At the r²SCAN level, Na2BeSiSe4 (C2) shows a volume of 23.3 Å³ per atom. At the r²SCAN+rVV10 level, Ca3TeSe2 (Pmmn) shows a net moment of 0.00 μB per atom. At the r²SCAN level, Ga2SeS (P63mc) shows a computed band gap of 1.88 eV. According to HSE, ScCuTe2 (P3m1) has a computed band gap of 0.83 eV. According to r²SCAN, at 0 K, by one route, WMg3O6 (R3) has a spontaneous polarisation of 75.9 μC/cm². According to r²SCAN, Ga3F8 (C2/m) has an electronic permittivity by r2SCAN of 2.15. At the r²SCAN level, Mg5Ag4Ca5F24 (P21/c) shows a volume of 12.5 Å³ per atom. According to HSE, ruarsite (RuAsS) (P21/c) has a net moment of 0.00 μB per atom. According to r²SCAN+rVV10, K4Ag2Se (I-42d) has an energy of formation of -0.39 eV per atom. According to r²SCAN, Cu3RhH(0001) surface (P3m1) (remark: on the RhCu3 side of (0001), next to Rh) has a barrier to splitting gaseous CH4 in r2SCAN of 0.50 eV, a barrier to splitting adsorbed CH4 in r2SCAN of 0.69 eV and a transition-state energy for splitting CH4 in r2SCAN of 0.50 eV. At the r²SCAN level, InSc6Se2S7 (C2/m) shows an energy of formation of -1.94 eV per atom. According to r²SCAN, InPO4 (I41/amd) has a density of 5.28 g/cm³ and a cohesive energy of 5.07 eV/atom. Experiment gives InPO4 (orthorhombic, Cmcm) a density of 4.828 g/cm³. At the r²SCAN level, the (21-30) surface of Sc6InGa (P-6m2) shows a surface energy of 1.40 J/m². At the r²SCAN level, Ta4Ti4Sc17C21 (P-1) shows a computed band gap of 0.00 eV. According to r²SCAN+U, Mo3O8 (P21/m) has a volume of 13.9 Å³ per atom. According to GGA-PBEsol, Hf3Ge (I-4) has a density of 12.76 g/cm³, an energy above competing phases of 29 meV/atom and a states at Fermi level of 0.99 per eV per atom. According to r²SCAN+U ΔSCF, scaled to measurement, Sr3(BO3)2 (R-3c) has an estimated energy of Ce³⁺'s lowest 4f-5d absorption of 3.48 eV. According to r²SCAN, Hf6C2N5 (C2/m) has a density of 12.69 g/cm³, an energy above competing phases of 238 meV/atom, a cohesive energy of 7.44 eV/atom and a states at Fermi level of 0.21 per eV per atom. According to r²SCAN, Zr6Hf3N (Cmc21) has a bulk modulus of 111 GPa. According to r²SCAN, Al7Au24La16At (Cm) has a computed band gap of 0.00 eV. At the r²SCAN level, ReTa7Gd8O32 (C2) shows a density of 8.85 g/cm³, an energy above competing phases of 9 meV/atom and a cohesive energy of 7.27 eV/atom. According to r²SCAN, Ti2HfKN4 (R3m) has a volume of 11.9 Å³ per atom. At the HSE level, Sn4Se3S5 (P3m1) shows a computed band gap of 1.73 eV. In the lab, SnS1.25Se0.75 (alloy, P-3m1) shows an optical gap of 1.71 eV (300 K, piezoreflectance). At the RPBE level, the (010) surface of Mn2AuTe6 (Pbca) (slab: large) shows an adsorption energy of H by RPBE of 0.58 eV, an adsorption energy of CO by RPBE of -0.55 eV and an adsorption energy of H less that of CO by RPBE of 1.13 eV.